{"compound": "trigonal TiSn2S5Se", "space_group": "P3m1", "method": "r²SCAN+D3(BJ)", "volume [Å³/atom]": 22.3}
{"compound": "trigonal In2AlPSb2", "space_group": "P3m1", "method": "DFT (PBEsol)", "volume [Å³/atom]": 29.6}
{"compound": "hexagonal InB3N4", "space_group": "P-6m2", "method": "DFT (LDA)", "volume [Å³/atom]": 11.5}
{"compound": "orthorhombic Pb2HgSe3", "space_group": "Immm", "method": "PET-OMat-S (machine-learned potential)", "volume [Å³/atom]": 28.2}
{"compound": "MgW", "space_group": "Cmmm", "system": "-0.75% biaxial strain in the (001) plane", "method": "DFT (PBEsol)", "volume [Å³/atom]": 16.4, "lab value": "unstrained MgW (P2/c): volume = 32.58 Å³/atom (diffraction)"}
{"compound": "trigonal Mo3WS5Se3", "space_group": "P3m1", "system": "biaxially strained by +0.8% in the (0001) plane", "method": "MACE-MPA-0+D3(BJ) (machine-learned potential)", "volume [Å³/atom]": 18.8}
{"compound": "rhombohedral Sb2SeTe2", "space_group": "R3m", "system": "uniaxial [11-20] strain of +1%", "method": "PET-OMat-S+D3(BJ) (machine-learned potential)", "volume [Å³/atom]": 30.0, "lab value": "unstrained Sb2SeTe2 (R-3m): volume = 30.32 Å³/atom (302 K, diffraction)"}
{"compound": "Nb2O5", "space_group": "Pmmn", "method": "DFT (LDA)", "volume [Å³/atom]": 13.6, "lab value": "Nb2O5 (C2/c): volume = 11.91 Å³/atom (diffraction)"}
{"compound": "monoclinic Ru3Co2Cu", "space_group": "Pm", "system": "uniaxial [010] strain of -2%", "method": "DFT (PBE)", "volume [Å³/atom]": 12.5}
{"compound": "β-erbium dihydride", "method": "DFT (PBEsol)", "volume [Å³/atom]": 11.4, "lab value": "volume = 11.20 Å³/atom (diffraction)"}
{"compound": "hexagonal TaSTe", "space_group": "P-6m2", "method": "PBE+D3(BJ)", "volume [Å³/atom]": 21.5}
{"compound": "rhombohedral MnFeCo3Ni3", "space_group": "R-3m", "system": "biaxially strained by +0.8% in the (0001) plane", "method": "SevenNet-0 (machine-learned potential)", "volume [Å³/atom]": 11.2}
{"compound": "orthorhombic In4GaP5", "space_group": "Imm2", "system": "uniaxial [001] strain of -1.2%", "method": "MACE-MPA-0 (machine-learned potential)", "volume [Å³/atom]": 25.4}
{"compound": "NbMo", "space_group": "Cmmm", "method": "MACE-MPA-0 (machine-learned potential)", "volume [Å³/atom]": 16.8}
{"compound": "rhombohedral ZrTaSi2", "space_group": "R-3m", "method": "DFT (LDA)", "volume [Å³/atom]": 17.4}
{"compound": "hexagonal Zn5Ga", "space_group": "P-6m2", "system": "uniaxial [1-100] strain of -4.5%", "method": "PET-MAD-S 1.6 (machine-learned potential)", "volume [Å³/atom]": 15.1}
{"compound": "SrLaSn2O6", "space_group": "R32", "method": "DFT (PBE)", "volume [Å³/atom]": 14.7}
{"compound": "GeBi4Te7", "space_group": "P-3m1", "system": "+0.5% biaxial strain in the (0001) plane", "method": "GFN1-xTB (tight binding)", "volume [Å³/atom]": 29.0}
{"compound": "rhombohedral Bi2FeAlO6", "space_group": "R3", "system": "biaxially strained by +1.6% in the (11-20) plane", "method": "DFT (PBE)", "volume [Å³/atom]": 12.6}
{"compound": "rhombohedral Pt3IrAl4", "space_group": "R3", "system": "uniaxial [0001] strain of -2%", "method": "DFT (PBE)", "volume [Å³/atom]": 14.6}
{"compound": "monoclinic W3TaSe5Te3", "space_group": "Pm", "method": "PBE+D3(BJ)", "volume [Å³/atom]": 21.7}
{"compound": "monoclinic CSi7", "space_group": "Cm", "method": "SevenNet-l3i5 (machine-learned potential)", "volume [Å³/atom]": 17.7}
{"compound": "YSc2GaN4", "space_group": "I4/mmm", "method": "DFT (PBEsol)", "volume [Å³/atom]": 11.7}
{"compound": "B4Sb2AsP", "space_group": "P-42m", "method": "DFT (PBE)", "volume [Å³/atom]": 15.5}